Calculated properties

formula, symmetry, system, functional, remark, result, measured
MoBO3, #167, temperature: 300, Boltzmann equation in r²SCAN, -, "mean width of the phonons, as a share of their frequency, at 300 K by the Boltzmann equation in r2SCAN 0.64 %; share of the lattice thermal conductivity that is tunnelling between modes at 300 K by the Boltzmann equation in r2SCAN 1.29 %", -
SnGeSi4, #166, temperature: 300, "Boltzmann equation in PET-MAD, on a structure that the potential relaxed and DFT didn't", -, "mean lattice thermal conductivity at 300 K by the Boltzmann equation in a learned potential 31.22 W/(m K); lattice thermal conductivity in its best direction at 300 K by the Boltzmann equation in a learned potential 40.07 W/(m K); lattice thermal conductivity in its worst direction at 300 K by the Boltzmann equation in a learned potential 13.53 W/(m K); ratio of the best direction's lattice thermal conductivity to the worst's at 300 K by the Boltzmann equation in a learned potential 2.96; mean lattice thermal conductivity with one isotope of each element at 300 K by the Boltzmann equation in a learned potential 34.24 W/(m K); mean width of the phonons, as a share of their frequency, at 300 K by the Boltzmann equation in a learned potential 0.40 %", -
SnO (stannous oxide), #61, -, r²SCAN+rVV10, -, volume 19 Å³ per atom, SnO (P4/nmm): volume = 17.48 Å³/atom (diffraction)
Ag6SiSO8, #141, temperature: 300, "Boltzmann equation in PET-MAD, on a structure that the potential relaxed and DFT didn't", -, "mean lattice thermal conductivity at 300 K by the Boltzmann equation in a learned potential 1.30 W/(m K); lattice thermal conductivity in its best direction at 300 K by the Boltzmann equation in a learned potential 1.49 W/(m K); lattice thermal conductivity in its worst direction at 300 K by the Boltzmann equation in a learned potential 1.20 W/(m K); ratio of the best direction's lattice thermal conductivity to the worst's at 300 K by the Boltzmann equation in a learned potential 1.23; mean lattice thermal conductivity with one isotope of each element at 300 K by the Boltzmann equation in a learned potential 1.30 W/(m K); mean width of the phonons, as a share of their frequency, at 300 K by the Boltzmann equation in a learned potential 5.02 %", -
Be2As2O7, Pmn21, -, HSE06, -, calculated least direct gap 6.24 eV; calculated band gap with spin-orbit coupling 6.12 eV; density 3.20 g/cm³; energy above competing phases -14 meV/atom, -
Al3LiB8, #191, -, r²SCAN, -, net magnetic moment 0.0 μB per atom, -
SnTiSi2Se6, #163, -, HSE06, -, calculated band gap 1.2 eV, -
Sc2LaBaTlSe2S4, #2, -, r²SCAN, -, volume 25 Å³ per atom, -
Ta7Ti5C8, #160, -, r²SCAN, -, net magnetic moment 0.0 μB per atom, -
VBiCa2O6, #36, -, Boltzmann equation in r²SCAN, -, "share of the lattice thermal conductivity that is tunnelling between modes at 300 K by the Boltzmann equation in r2SCAN 23.79 %; ratio of the best direction's lattice thermal conductivity to the worst's at 300 K by the Boltzmann equation in r2SCAN 2.51; lattice thermal conductivity in its worst direction at 300 K by the Boltzmann equation in r2SCAN 0.98 W/(m K); mean width of the phonons, as a share of their frequency, at 300 K by the Boltzmann equation in r2SCAN 3.89 %; mean lattice thermal conductivity at 300 K by the Boltzmann equation in r2SCAN 1.66 W/(m K)", -
BeZr4B7, #35, (111) slab, r²SCAN, -, surface energy 3.3 J/m², -
perovskite NaSbO3, Pnma, "temperature: 300, bands: hse06, carriers: electrons, doping: 19", "AMSET (r²SCAN's bands fitted to HSE06's, with spin-orbit coupling)", -, mobility of electrons at 300 K by AMSET 78 cm²/(V s); mobility of electrons at 300 K by AMSET along the second-best axis 78 cm²/(V s); share of polar phonons in the pure crystal's scattering of electrons at 300 K 96 %; rate at which polar phonons scatter electrons in the pure crystal at 300 K 49.5 per ps; mobility with 10¹⁹ electrons per cm³ at 300 K by AMSET 75 cm²/(V s); conductivity with 10¹⁹ electrons per cm³ at 300 K by AMSET 120 S/cm, -
K10Sn(PO4)4, P1, gap: G0W0, "the Bethe-Salpeter equation (on r²SCAN's bands, from G0W0's gap)", -, calculated photon energy of the first bright exciton (counted from G0W0's gap) 5.66 eV, -
InTa6Sb, #200, -, PBEsol, -, net magnetic moment 0.0 μB per atom, -
ordered Au2Ga0.4Al6.6N7, #156, -, r²SCAN, -, volume 11 Å³ per atom, -
ordered YTe0.5Se0.5, #166, -, r²SCAN+rVV10, -, volume 26 Å³ per atom, -
SnMg2As2, #164, -, r²SCAN+rVV10, -, volume 24 Å³ per atom, -
AlNiGe, #216, -, r²SCAN, -, "highest zone-centre line's slope with pressure 4.21 cm⁻¹ per GPa; highest zone-centre line's Grüneisen parameter 1.95; highest Raman-active line's slope with pressure 4.21 cm⁻¹ per GPa; least Grüneisen parameter of a zone-centre line above 50 cm⁻¹ 1.95; bulk modulus under hydrostatic pressure 136 GPa; highest vibration at Γ, without the longitudinal shift 294 cm⁻¹", -
ZrHfSb, #62, -, "the Boltzmann equation for a metal (r²SCAN, scaled by Ziman's formula, with PBEsol's spin-orbit correction)", -, "phonon-limited resistivity at 77 K by Ziman's formula in r2SCAN, with any correction for spin-orbit coupling 11.62 μΩ cm", -
Nb2TaN4, #139, "wavelength: 633, thickness: 10", "PBEsol, for the best-conducting or the mean polarisation", above a zero of ε1 at 2.30 eV that is too damped to count, energy of the lowest plasmon for the best-conducting or the mean polarisation 14.90 eV, -
GaBeAsTe, #160, -, HSE06, -, "complexity factor of the electrons in HSE06 1; electron mass in HSE06, in the lightest direction 0.10 mₑ; electron mass in HSE06, in the heaviest direction 0.18 mₑ; least vertical distance from the electrons' band to the next, near its edge, in HSE06 0.40 eV; assured complexity factor of the electrons in HSE06 1; assured density-of-states mass of the electrons in HSE06 0.12 mₑ", -
GaB4N5, #119, "temperature: 300, grain: 20", r²SCAN, -, lattice thermal conductivity along c at 300 K by the Boltzmann equation in r2SCAN 83.05 W/(m K), -
Cr2O4F, #15, -, r²SCAN, -, net magnetic moment 0.0 μB per atom, -
orthorhombic indium(II) sulfide, #58, -, r²SCAN+rVV10 with independent particles and HSE06's gap, -, spread of the onset of absorption between polarisations 0.33 eV; electronic permittivity by independent particles 8.14; limiting solar efficiency of a film 500 nm thick 9.7 %; absorption coefficient at 589 nm 0.00 per μm, -
SrO3, #41, -, HSE06, -, calculated least direct gap 4.48 eV, -
ordered ZnSiAs1.5P0.5, #5, (210) slab, r²SCAN, -, surface energy 0.9 J/m², -
Ni3Cd2O8, #12, -, r²SCAN+U, -, net magnetic moment 0.0 μB per atom, -
TaCoO4, #14, -, r²SCAN+rVV10, -, density 8.25 g/cm³; energy above competing phases 81 meV/atom; cohesive energy 6.44 eV/atom, -
InBa3AsP2, #64, -, HSE06, -, calculated band gap 1.2 eV, -
KSbP2S6, #4, (10-1) slab, r²SCAN+rVV10, -, surface energy 0.2 J/m², -
GeO (germanium(II) oxide), #19, -, r²SCAN, -, shear modulus 19 GPa; Young's modulus 47 GPa, -
Ti4Li2C5, #164, -, PBEsol, -, bulk modulus 137 GPa, -